- Ta₂RuFe (space group P4/mmm), on the lattice of V2RuFe: r2SCAN net moment 0.3 μB/atom
- HFeSe₂ (space group Pnnm), +1.5% biaxial strain in the (100) plane: PBEsol net moment 0.2 μB/atom
- tetragonal monostrontium ruthenate (space group I4/mcm), -0.75% biaxial strain in the (001) plane: PBEsol net moment 0.3 μB/atom; vs experiment: unstrained SrRuO3 (orthorhombic perovskite, Pnma): saturation moment per atom 0.32 μB (single crystal, magnetization)
- LiAsCr₄O₈ (space group I4̄m2), +1% biaxial strain in the (001) plane: PBEsol net moment 0.0 μB/atom
- MnCoNi6 (space group P4/mmm), +4.5% biaxial strain in the (001) plane: PBE net moment 1.2 μB/atom
- Fe3Ge (space group Pm-3m): PBE net moment 1.6 μB/atom; vs experiment: saturation moment per atom 1.65 μB (cubic L1_2 (ε1), 0 K)
- Be7EuAu3 (space group R-3c): PBE+U net moment 0.6 μB/atom
- Mn₄InAlC₂ (space group P6̄m2): PBEsol net moment 0.9 μB/atom
- CdMnO3 (space group I4/mcm): LDA net moment 0.0 μB/atom
- CsMn₂P₂ (space group I4/mmm), spins alternating (100) planes: r2SCAN net moment 0.0 μB/atom
- ZrNbMn (space group Imma), -0.8% uniaxial strain along [001]: PBE net moment 0.1 μB/atom
- VTaO4 (space group I41md): LDA net moment 0.3 μB/atom
- MnZnTiO₄ (space group Imma), -1.5% uniaxial strain along [001]: PBE net moment 0.7 μB/atom
- PbCrBO₄ (space group Pnma): r2SCAN net moment 0.0 μB/atom
- V₂Mo₂SSe₇ (space group P3m1), on the lattice of Nb2Mo2SSe7: rev-vdW-DF2 net moment 0.1 μB/atom
- Mg₂MnSe₃ (space group C2/m), -1% biaxial strain in the (100) plane: LDA net moment 0.0 μB/atom
- Ca₂MnP₂O₉ (space group C2/c): r2SCAN net moment 0.2 μB/atom
- LaTiFe₄Si₄ (space group C2/m): BLYP (remark: doubtful) net moment 0.0 μB/atom
- PtVSi (space group P6₃/mmc), +0.75% biaxial strain in the (0001) plane: rSCAN net moment 0.8 μB/atom
- MnVO2S2 (space group Pm): r2SCAN net moment 0.7 μB/atom
- FePtB (space group Ima2): PBEsol net moment 0.8 μB/atom
- AgCrOF3 (space group P21): r2SCAN net moment 0.3 μB/atom
- Ca2FeSbO6 (space group P21/m), at 1.5 GPa: PBE (remark: not the ground state) net moment 0.5 μB/atom
- beta-FeB (space group Pnma), -1.6% biaxial strain in the (001) plane: r2SCAN net moment 0.9 μB/atom; vs experiment: unstrained FeB (beta-FeB type, Pnma): saturation moment per atom 0.55 μB (4 K, magnetometry)
- face-centered cubic nickel: PBE net moment 0.6 μB/atom; vs experiment: saturation moment per atom 0.606 μB (at absolute zero)
- MnLi (space group Pm-3m): PBEsol (remark: not the ground state) net moment 1.8 μB/atom
- O3-potassium chromium disulfide, spins ferromagnetic: TPSS net moment 0.8 μB/atom
- TiVO₄ (space group Pc), +1.5% biaxial strain in the (001) plane: PBE net moment 0.2 μB/atom
- AlCo₃ (space group P6̄m2), at 20 GPa: PBEsol net moment 0.0 μB/atom
- Lu₂MnGeTe₅ (space group P3m1): rev-vdW-DF2 net moment 0.6 μB/atom
- Ba2RuNbO6 (space group Fm-3m): revPBE net moment 0.1 μB/atom
- Fe7Ni (space group P-6m2), -3% uniaxial strain along [0001]: LAK net moment 2.4 μB/atom